| Crystal | Space group | Case | Method | Result | experiment |
|---|---|---|---|---|---|
| alpha-chromium phosphate | - | - | r2SCAN+U | largest atomic moment 2.44 μB; magnetisation 0.00 T; lead of parallel spins over the best other order -7 meV per magnetic atom | CrPO4 (Cmcm): ordered moment = 2.55 μB (for Cr, give or take 0.1, at 5 K, by neutron diffraction, on a powder) |
| KPd₃BiS₂ | R3̄m | - | r2SCAN | energy of formation -0.5 eV/atom | - |
| Hf₂Ta₃C₃N₂ | I4/mmm | - | r2SCAN | cohesive energy 8.05 eV/atom; states at Fermi level 0.29 per eV per atom | - |
| Sr₇Co₂O₁₁ | I4/mmm | - | r2SCAN | energy of formation -2.5 eV/atom | - |
| GdTaNb₃C₅ | R3m | - | r2SCAN | density 9.33 g/cm³; cohesive energy 7.53 eV/atom; states at Fermi level 0.27 per eV per atom | - |
| LuAlSe₃ | Cmc2₁ | - | r2SCAN+rVV10 | density 5.52 g/cm³; energy above competing phases 14 meV/atom; cohesive energy 4.82 eV/atom | - |
| Hf₂Ni₂Bi | Cmmm | - | r2SCAN | volume 18 Å³/atom | - |
| K4LiBO4 | I222 | - | PBE | volume 15 Å³/atom | - |
| CuAlS₂ (copper aluminum disulfide) | F4̄3m | - | r2SCAN | net moment 0.0 μB/atom | - |
| Mg₂NCl (magnesium nitride chloride) | P3m1 | - | r2SCAN | density 2.86 g/cm³; energy above competing phases 15 meV/atom; cohesive energy 3.75 eV/atom | - |
| TiOSe | P2₁3 | - | HSE06 | computed least direct gap 2.39 eV | - |
| Li₅Rh₃O₈ | R3̄m | - | r2SCAN | computed band gap 0.0 eV | - |
| K₂BaSnSe₄ | Fddd | - | PBE | volume 35 Å³/atom | - |
| Cs₅GdS₄ | Pmmn | - | PBE | volume 46 Å³/atom | - |
| SrCa₂Cl₆ | Immm | - | r2SCAN+rVV10, under hydrostatic pressure | bulk modulus under hydrostatic pressure 43 GPa | - |
| Co₃O₄ (cobalt(II,III) oxide) | Cmmm | temperature: 1200 | PET-OMat, by classical dynamics at 300 K | linear thermal expansion at 300 K in dynamics under a universal potential 10.5 10⁻⁶/K | - |
| RaCuScSe2S | Cmcm | - | HSE06 | computed least direct gap 1.89 eV; density 6.08 g/cm³ | - |
| Ba2Mo5O6N3 | P-4m2 | - | r2SCAN | bulk modulus 217 GPa | - |
| Mn₂V₄O₁₃ | C2/m | - | r2SCAN+U | computed least direct gap 0.79 eV | - |
| Pb₅Bi₂O₈ | P1 | - | r2SCAN+rVV10 | net moment 0.0 μB/atom | - |
| Ba₂SrBi₂ | P3̄m1 | - | r2SCAN+rVV10 | computed band gap 0.5 eV | - |
| Ba₂LuBiO₆ | C2/m | - | PBE | net moment 0.0 μB/atom | - |
| MgWN2 | P63/mmc | - | PBE | volume 10 Å³/atom | - |
| K₃InBr₃Cl | Pm3̄m | - | DD-r2SCANH with spin-orbit coupling | computed band gap 3.4 eV | - |
| V₂O₃F₄ | Cc | - | r2SCAN+U | density 2.76 g/cm³; energy above competing phases 41 meV/atom | - |
| NaBeP | P6̄m2 | - | r2SCAN | volume 17 Å³/atom | - |
| Mg₃CdZnTe₅ | R3m | - | r2SCAN | density 4.46 g/cm³; energy above competing phases 15 meV/atom; cohesive energy 2.75 eV/atom | - |
| CsIr₂Ge₂ | I4/mmm | - | r2SCAN | net moment 0.0 μB/atom | - |
| UCo2Si2 | I4/mmm | - | r2SCAN | density 9.26 g/cm³; energy above competing phases -112 meV/atom; cohesive energy 5.47 eV/atom; states at Fermi level 0.55 per eV per atom | - |
| LiNiO₂ (lithium nickel oxide) | C2/c | - | r2SCAN+U | net moment 0.0 μB/atom | - |
| stannite copper cadmium tin selenide | I4̄2m | - | HSE06 with spin-orbit coupling | excess of the least direct gap over the band gap by HSE06 with spin-orbit coupling 0.00 eV; narrowing of HSE06's band gap by spin-orbit coupling 0.07 eV | - |
| HgF2 | P-62m | - | PBE | energy of formation -1.3 eV/atom | HgF2 (Fm-3m): formation enthalpy = -422.58 kJ/mol (298 K) |